First-principles data

Crystal; Symmetry; Case; Method; Remark; Result; lab value
MgO; Fm-3m; -; r²SCAN+D4; -; conduction-band effective mass 0.37 mₑ; -
trigonal MgCdSe2; P3m1; in the MgZnSe2 lattice; HSE06@PBE; -; calculated bandgap energy 2.57 eV; -
cubic Li3Sb; Fm-3m; under uniaxial strain of +0.5% in the [111] direction; PET-MAD-S 1.6 (machine-learned potential); -; atomic volume 17.5 Å³ per atom; unstrained Li3Sb (Fm-3m): volume 17.75 Å³/atom (diffraction)
trigonal CaAlSiH; P3m1; in the SrAlSiH lattice; LDA; -; calculated bandgap energy 0.20 eV; -
zincblende ZnS; -; -; LDA; -; atomic volume 18.7 Å³ per atom; volume 19.84 Å³/atom (diffraction)
hexagonal NaSrAs; P-62m; -; PBEsol; -; "lowest optical phonon frequency at Γ (imaginary shown as negative) 88.21 cm-1; average lattice thermal conductivity at room temperature 2.376 W m-1 K-1; 300 K lattice thermal conductivity (LTC) transverse to the c axis 2.163 W m-1 K-1; c-axis lattice thermal conductivity at room temperature 2.802 W m-1 K-1; mean κ_lat of the monoisotopic crystal at room temperature 2.380 W m-1 K-1"; -
zincblende SiGe; -; biaxially strained by -2.4% in the (001) plane, cell otherwise fixed; B3LYP; -; calculated minimum direct band gap 3.543 eV; -
cooperite (PtS); -; -; PET-OMAD-S (machine-learned potential); -; bulk modulus B 135 GPa; -
zincblende AlAs; F-43m; -1% (111) biaxial strain; PBE; -; conduction-band effective mass 0.32 mₑ; unstrained AlAs (zincblende, F-43m): electron mass 0.35 m_e (300 K)
trigonal LaAl2Ga2; P-3m1; -; PET-OMat-S (machine-learned potential); -; "elastic stiffness c11 103.1 GPa; elastic stiffness c12 32.20 GPa; elastic stiffness c13 39.47 GPa; elastic stiffness c33 93.78 GPa; elastic stiffness c44 -66.25 GPa"; -
WC-type ZrTe; -; -; r²SCAN; doubtful; density of electronic states g(E) within roughly 0.2 eV on either side of the Fermi level 0.150 states/eV per atom; -
half-Heusler ScNiSb; -; -; r²SCAN; -; atomic volume 18.8 Å³ per atom; -
TaTiAl6; Cmmm; -; RPBE; -; "density of electronic states g(E) within roughly 0.4 eV on either side of the Fermi level 0.315 states/eV per atom; energy relative to the composition-weighted average of TiAl3 and TaAl3 in their I4/mmm forms -7.445 meV atom⁻¹"; -
ScAuGe; F-43m; -; PBEsol; -; "mh* (harmonic average over directions) 0.240 mₑ; GH 44.83 GPa; VRH Young's modulus 118.3 GPa; elastic stiffness c11 147.0 GPa; elastic stiffness c12 90.29 GPa"; -
orthorhombic AgMo; Cmme; -; PBE; -; calculated bandgap energy 0.00 eV; -
trigonal LuCuS2; P3m1; -; r²SCAN; -; atomic volume 19.4 Å³ per atom; LuCuS2 (Pnma): volume 20.06 Å³/atom (diffraction)